Calculated properties

compound; space group; case; expt.; method; electron affinity [eV]
tetragonal ordered InP₀.₅As₀.₅; I4̄2d; (110) slab, 4.3 Å thick; -; GGA-PBE; 3.6
trigonal AlBN₂; P3m1; (112̄0) slab, 7.1 Å thick; -; GGA-PBEsol; 2.9
2H-SeZn; -; (101̄0) slab, 3.5 Å thick; SeZn (cubic, F-43m): electron affinity 4.09 eV; GGA-PBE; 3.5
tetragonal Ba₂O₆PbSn; I4/m; (100) slab, 5.9 Å thick; -; r²SCAN; 3.9
M'-LuO₄Ta; P2/c; (010) slab, 5.4 Å thick; -; GGA-PBE; 2.9
orthorhombic GeO₄Ti; Cmmm; (010) slab, 13.0 Å thick; -; vdW-DF2; 6.7
NaBaP; P-62m; (10-10) surface, 20.4 Å film; -; GGA-PBEsol; 1.8
zinc-blende GaP; F-43m; (110) surface, 11.7 Å film; electron affinity 3.74 eV ((110) face, photoemission ionisation energy less the band gap); GGA-PBE; 4.1
orthorhombic ordered SnS₁.₅Se₀.₅; Imm2; (110) slab, 15.7 Å thick; -; PW91; 5.2
rhombohedral BrKO₃; R3m; (112̄0) slab, 9.1 Å thick; -; PBE+D3(BJ); 2.5
PdPtTe2S2; -; sheet; -; r²SCAN; 3.8
trigonal ordered Ge₀.₂₅Si₀.₇₅; P3m1; (112̄0) slab, 9.6 Å layer with hydrogen surface passivation; -; PBE0@PBE; 2.8